DFT results

Task: estimate the GW (G0W0@PBE) result for Ruddlesden-Popper Sr2SnO4 (I4/mmm, no. 139).
Answer: calculated bandgap 4.6 eV
As measured, Sr2SnO4 (Cmce) has an optical gap of 4.6 eV (roughly, at an unstated temperature, by optical absorption).

Q: What does HSE06@PBE give for the sodium lithium niobium oxide NaLiNb2O6 (R3, no. 146)?
A: The calculated bandgap is 5.1 eV.

Q: What does vdW-DF give for rutile WO2 (P42/mnm)?
A: The calculated bandgap is 0.0 eV.

Task: estimate the r2SCAN meta-GGA result for LaSc2S4Br (P4/mmm) (+4.5% shear strain between [001] and [100]).
Answer: calculated bandgap 1.0 eV

Task: estimate the GW (G0W0@PBE) result for As1 In2 P1 (P-4m2, no. 115) (biaxial ε∥ = +0.5%, (001) plane).
Answer: calculated bandgap 0.6 eV

Task: estimate the AM05 result for Ti2SiGe (C2/m) (+5.4% shear strain between [001] and [010]).
Answer: calculated bandgap 0.0 eV

Task: estimate the LDA (VWN) result for cubic LaAlO3 (Pm-3m).
Answer: calculated bandgap 3.5 eV
As measured, LaAlO3 (amorphous) has a band gap of 5.6 eV.

Q: What does GW (G0W0@PBE) give for 3R-MoTe2 (R3m, no. 160)?
A: The calculated bandgap is 1.0 eV.
In the lab, MoTe2 (2H) shows a band gap of 1.0 eV (indirect).

Q: What does SCAN give for Hf2Si2SO7 (Cm)?
A: The calculated bandgap is 3.8 eV.

Task: estimate the r2SCAN meta-GGA result for a 2D form of manganese bromide MnBr2 (remark: not the ground state).
Answer: calculated bandgap 2.7 eV

Task: estimate the WC result for NiZnInSb (P3m1) (+1.5% biaxial strain in the (0001) plane).
Answer: calculated bandgap 0.0 eV

Q: What does HSE06 hybrid DFT give for a sheet of GeCrTe3?
A: The calculated bandgap is 1.0 eV.

Task: estimate the AM05 result for Pb7 S4 Se3 (R-3m, no. 166) (under uniaxial strain of -2% in the [11-20] direction) (remark: doubtful: so small a gap may close between the k-points).
Answer: calculated bandgap 0.1 eV

Q: What does HSE06 hybrid DFT give for Mo2 S1 Se2 Te1 (P3m1, no. 156)?
A: The calculated bandgap is 0.8 eV.

Task: estimate the GGA-PBE result for w-BN.
Answer: calculated bandgap 5.2 eV
When BN (hexagonal, P63/mmc) is measured, the band gap is 5.97 eV (single crystal).

Task: estimate the GFN1-xTB (tight binding) result for Pt3 S2 Se4 (Cm, no. 8) (under uniaxial strain of +1% in the [001] direction) (remark: doubtful: it relaxed to a cell whose proportions differ from the given one's by over 8%).
Answer: calculated bandgap 0.0 eV